DFT results

Compound; Space group; Case; Theory; Remark; Result; observed
TaVN2; P-6, hexagonal; +1.8% shear strain between [1-100] and [11-20]; optB88-vdW; -; near-Fermi-level density of states (DOS, window half-width ≈ 0.4 eV) 0.229 states/eV per atom; -
CoNi3Cu8; Pm-3m, cubic; -; GGA-PBEsol; -; "near-Fermi-level density of states (DOS, window half-width ≈ 0.4 eV) 0.912 states/eV per atom; degree of spin polarisation around E_F -29.96 %; maximum site-projected spin moment 1.557 Bohr magnetons"; -
L10 PdFe; -; spins alternating (100) planes; GGA-PBE; -; "near-Fermi-level density of states (DOS, window half-width ≈ 0.4 eV) 1.040 states/eV per atom; maximum site-projected spin moment 2.923 Bohr magnetons"; PdFe (P4/mmm): ordered moment = 3.01 μB (for Fe, extrapolated from room temperature to 0 K, by neutron diffraction)
NbWS3Se; C2/m, monoclinic; -0.75% biaxial strain in the (100) plane; optB88-vdW; doubtful; near-Fermi-level density of states (DOS, window half-width ≈ 0.4 eV) 0.473 states/eV per atom; -
hessite (Ag2Te); -; +1.6% biaxial strain in the (010) plane; revPBE; doubtful; near-Fermi-level density of states (DOS, window half-width ≈ 0.4 eV) 0.075 states/eV per atom; -
Mn5Si3; P63/mcm, hexagonal; +3% biaxial strain in the (0001) plane, other dimensions held; GGA-PBEsol; -; "near-Fermi-level density of states (DOS, window half-width ≈ 0.4 eV) 1.262 states/eV per atom; ΔE vs. the undeformed cell 34.32 meV per atom; mean in-plane stress (negative in compression) 16.00 GPa"; -
HfTi3Si8; C222, orthorhombic; -1% biaxial strain in the (001) plane; GGA-PBE; -; near-Fermi-level density of states (DOS, window half-width ≈ 0.4 eV) 0.321 states/eV per atom; -
Li3Ti8O16; P-4m2, tetragonal; -1.5% uniaxial strain along [001]; optB88-vdW; -; near-Fermi-level density of states (DOS, window half-width ≈ 0.4 eV) 0.289 states/eV per atom; -
TiMo3Se4Te4; P3m1, trigonal; +2% biaxial strain in the (0001) plane, other dimensions held; vdW-DF2; -; near-Fermi-level density of states (DOS, window half-width ≈ 0.4 eV) 0.285 states/eV per atom; -
As4SeO; Pc, monoclinic; -; r2SCAN+D3(BJ); -; near-Fermi-level density of states (DOS, window half-width ≈ 0.4 eV) 0.315 states/eV per atom; -
Ti3W3Al2C4; P-3m1; -; DFT-LDA; -; near-Fermi-level density of states (DOS, window half-width ≈ 0.4 eV) 0.362 states/eV per atom; -
Li8TaO6; R-3; -; GGA-PBE; doubtful; near-Fermi-level density of states (DOS, window half-width ≈ 0.4 eV) 0.287 states/eV per atom; -